Calculated properties

Calculations on the cerium hafnium oxide Ce3HfO8 (#221) with DFT (PBE) (remark: doubtful: the cell and its end members may not have kept one structure) yield an energy of mixing from CeO2 and HfO2 in the Fm-3m structure of 46.89 meV/atom.

Calculations on HfPb2Si3N8 (#5) with DFT (PBEsol) yield a density of 7.467 g/cm³, a mean distance to the nearest neighbour of 1.813 Å, a lattice constant a of 9.815 Å, a lattice constant b of 7.035 Å, a lattice constant c of 6.717 Å and a β of the conventional cell of 130.8 °.

Calculations on the (001) titanium nitride surface (10.6-Å-thick slab) with DFT (PBE) yield a density of states within about 0.2 eV of the Fermi level of 0.440 states/eV per atom.

With r2SCAN+D3(BJ), we obtain for a sheet of NbSnS3Se (Cm) (1 layer) an energy of formation of -0.73 eV per atom.

With DFT (PBEsol), we obtain for a neutral V_Y center (site 3 of 3) in yttrium scandium indium nitride Y3Sc2InN6 (#6) (cell size N_atoms = 24) a mean outward shift of the defect site's first shell of neighbours of 0.124 Å and a largest shift of a host atom of 0.151 Å.

With DFT (PBEsol), we obtain for a neutral H_i center in hafnium zirconium sulfide HfZr2S6 (#164) (36-atom cell, chemical potentials of the pure elements) (remark: doubtful) a defect formation energy of 0.55 eV.

Calculations on the (11-20) Pb3SSeTe surface (#156) (4.3-Å-thick slab) with PW91 yield a computed smallest direct gap of 1.580 eV.

With HSEsol, we obtain for the (010) GeSiO4 surface (#65) (6.2-Å-thick slab) an electron affinity of 5.35 eV.

Calculations on the cobalt ruthenium silicide CoRu2Si6 (#71) with DFT (PBEsol) yield a density of states within about 0.4 eV of the Fermi level of 0.338 states/eV per atom.

Calculations on the magnesium cadmium zinc selenide MgCd4ZnSe6 (#6) with MACE-MPA-0 (machine-learned potential) yield a shear modulus (Hill average) of 15.04 GPa, a Young's modulus (Hill average) of 40.34 GPa, a Poisson's ratio (Hill average) of 0.341, a longitudinal speed of sound in a polycrystal of 3.565 km/s, a transverse speed of sound in a polycrystal of 1.749 km/s and an elastic Debye temperature of 191.4 K.

With r2SCAN meta-GGA, we obtain for the indium aluminum nitride In5AlN6 (#10) a mean distance from In to its 6 nearest neighbours of 2.313 Å.

Calculations on a (110) thin film of CoGa intermetallic (around 12 angstroms thick, outermost gallium swapped out for hafnium) with DFT (PBEsol) yield a work function of 4.22 eV.

With DFT (PBEsol), we obtain for Ti2HfCN2 (#44) a lattice constant a of 3.082 Å, a lattice constant b of 4.334 Å, a lattice constant c of 9.250 Å, a density of 8.446 g/cm³, a mean distance to the nearest neighbour of 2.133 Å and a shortest distance between two atoms of 2.110 Å.

With MACE-MPA-0 (machine-learned potential), we obtain for the hafnium titanium oxide Hf3TiO8 (#71) an energy of mixing from TiO2 and HfO2 in the P42/mnm structure of 21.47 meV/atom.

Calculations on I substituting for Te in a sheet of BiSbSe2Te (25% I) with PBE+D3 yield a work function of 4.57 eV.

With PW91, we obtain for a (11-20)-oriented surface of indium aluminum selenide InAlSe3 (#161) (6.6-Å-thick slab) (remark: doubtful: it includes the strain energy of another functional's geometry) a surface energy of 0.29 J/m².

Calculations on a neutral Ga-on-In antisite in InGaAl2O6 (R3) (40-atom cell, from the pure elements) with SevenNet-0 (machine-learned potential) yield a defect formation energy of -0.82 eV.

Calculations on a (11-20)-oriented surface of cobalt zinc silicide Co3ZnSi5 (#156) (3.8-Å-thick slab) with WC yield a density of states within about 0.2 eV of the Fermi level of 0.682 states/eV per atom.

Calculations on the (010) surface of FeB-type YNi (Pnma) (8.2 Å film) with DFT (PBE) yield a work function of 3.39 eV.

With r2SCAN meta-GGA, we obtain for a neutral V_B center in tantalum monoboride (#225) (cell size N_atoms = 32) a density of states within about 0.4 eV of the Fermi level of 0.230 states/eV per atom.

Calculations on Na2LiN3O6 (Imm2) with MACE-MPA-0 (machine-learned potential) yield an energy of formation of -1.03 eV per atom.

Calculations on a (11-20)-oriented surface of gallium aluminum oxide GaAlO3 (#160) (9.2-Å-thick slab) with DFT (PBEsol) yield an electron affinity of 4.56 eV.

Calculations on a sheet of beta-GaSe (P63/mmc) (2 layers) with r2SCAN+D3(BJ) yield an ionization potential of 5.71 eV. Measurements on GaSe (P-6m2) find an ionisation energy of 5.4 eV (ultraviolet photoemission in ultrahigh vacuum).

With HSE06 hybrid DFT, we obtain for the (001) β-gallium(III) oxide surface (22.3-Å-thick slab) a computed band gap of 3.02 eV. When bulk Ga2O3 (β, C2/m) is measured, the optical gap is 4.7 eV (single crystal, (001) face, UV transmission).

With PBE+D3(BJ), we obtain for a free-standing 2D crystal of Mo2S3Te (#8) (1L) (remark: doubtful) an electron affinity of 4.51 eV.

Calculations on BaTa3O6 (R3m) with DFT (PBEsol) yield an energy of formation of -2.27 eV per atom.

Calculations on the (11-20) Si2CGe surface (#156) (8.6-Å-thick slab) with r2SCAN meta-GGA yield an electron affinity of 4.53 eV.

Calculations on the (110) surface of LiAgCl2 (P4/mmm) (10.7 Å film) with HSE06@PBE yield a computed smallest direct gap of 4.356 eV.

Calculations on a sheet of BiVC2 with optB88-vdW (remark: doubtful) yield an electron affinity of 5.20 eV.

Calculations on the (0001) surface of InCu3O2 (R-3m) (6.5 Å film) with PBE+U+D3(BJ) (remark: doubtful: it includes the strain energy of another functional's geometry) yield a surface energy of 0.40 J/m².

With PBE+D3(BJ), we obtain for the titanium molybdenum selenide TiMoSe4 (#51) a volume of 20.2 Å³ per atom.

Calculations on the (010) platinum digermanide surface (#58) (15.5-Å-thick slab) with DFT-LDA (remark: doubtful: it includes the strain energy of another functional's geometry) yield a surface energy of 1.38 J/m².